DFT results

- PtSCl2 (P-1), (100) in-plane biaxial strain of +2.4%, no out-of-plane cell relaxation: vdW-DF-C09 (remark: doubtful: it relaxed to a cell whose proportions differ from the given one's by over 8%) energy relative to the unstrained cell 5.760 meV/atom, mean in-plane stress, positive in tension 1.711 GPa
- LaCo2Zn2 (I4/mmm), lattice fixed to that of LaPt2Zn2: HSE06 elastic constant C13 38.99 GPa, elastic constant C33 71.26 GPa, elastic constant C44 30.01 GPa, largest spin moment on one atom 2.060 μB, Poisson's ratio (Hill average) 0.321, longitudinal speed of sound in a polycrystal 3.523 km/s
- Na2SnCl4 (Cmmm): HSE06 calculated band gap 3.80 eV
- Ru5Co3PtNi (P4mm): WC magnetic moment 0.26 μB per atom
- Li2BaGeS3Se (Cm): PBEsol hole mass (harmonic mean over directions) 0.839 m_e
- wurtzite copper hydride, biaxially strained by +2.4% in the (0001) plane: WC calculated smallest direct gap 1.368 eV
- Sr6TaO8 (Fm-3m): WC density of states within about 0.4 eV of the Fermi level 0.307 states/eV per atom
- SrPtTeO6 (P312): HSE06 (remark: doubtful) hole mass (harmonic mean over directions) 3.572 m_e
- Al7P2As3N2 (R3m): HSE06 calculated smallest direct gap 0.317 eV
- Li3VTe4 (P-43m): r²SCAN+SOC volume 35.6 Å³ per atom
- CuCoP2O7 (C2), external pressure of 4 GPa: LDA+U (remark: doubtful) magnetic moment 0.36 μB per atom
- silver bismuth telluride (AgBiTe2) (R3m): LDA volume 34.9 Å³ per atom; vs measured: AgBiTe2 (P-3m1): volume = 29.89 Å³/atom (diffraction)
- Cu4Al (P213), (110) in-plane biaxial strain of +2%, no out-of-plane cell relaxation: PBEsol energy relative to the unstrained cell 9.079 meV/atom, mean in-plane stress, positive in tension 5.823 GPa
- silane (SiH4) (C2/c), external pressure of 2 GPa: vdW-DF3-opt1 calculated smallest direct gap 5.589 eV
- K3Ba6SbP2O3 (C2/m): MACE-MPA-0 (machine-learned potential) lowest optical phonon at the zone centre (negative if imaginary) -41.86 cm⁻¹
- Au4AgGa (Cmmm): HSE06 (remark: without LO-TO splitting) highest zone-center phonon 152 cm⁻¹